According to r2SCAN+D3(BJ), a freestanding sheet of InGa<sub>5</sub>Te<sub>6</sub> (biaxial in-plane strain ε = +2.4%) has a computed bandgap energy of 1.72 eV.
At the SevenNet-l3i5 (machine-learned potential) level, Mn2FeCo (Pmmm) (remark: doubtful: it relaxed to a cell whose proportions differ from the given one's by over 8%) shows a lowest optical phonon frequency at Γ (imaginary shown as negative) of -127.4 cm^-1.
At the DFT (PBE) level, ScGaO<sub>3</sub> (R32) shows a hole effective mass (harmonic mean over directions) of 3.030 mₑ.
According to DFT (LDA), Zn2InSc3O8 (R-3m) has an effective mass of electrons of 0.35 mₑ.
At the PET-OMat-S (machine-learned potential) level, SbBN2 (R3m) shows a lowest optical phonon frequency at Γ (imaginary shown as negative) of 183.2 cm^-1.
At the GW (G₀W₀@PBE) level, cubic sodium selenoantimonate ((001) plane strained biaxially by +2.4%) shows a computed lowest direct band-gap energy E<sub>dir</sub> of 2.138 eV.
In the lab, unstrained NaCuSe (P4/nmm) shows a = 4.1, c = 6.82 Å (diffraction). According to DFT (PBEsol), NaCuSe (P4/nmm) (under uniaxial strain of -2.4% in the [110] direction) has a lattice constant a of 3.996 Å, a c of 6.838 Å, a calculated density of 5.036 g/cm3, an avg. NN distance r<sub>NN</sub> of 2.634 Å, a distance from selenium to the closest atom in its first coordination shell of 2.506 Å and a maximum first-shell bond length around selenium of 2.506 Å.
At the DFT (PBEsol) level, Fe2CoPd (P4/mmm) shows a lowest optical phonon frequency at Γ (imaginary shown as negative) of 121.8 cm^-1.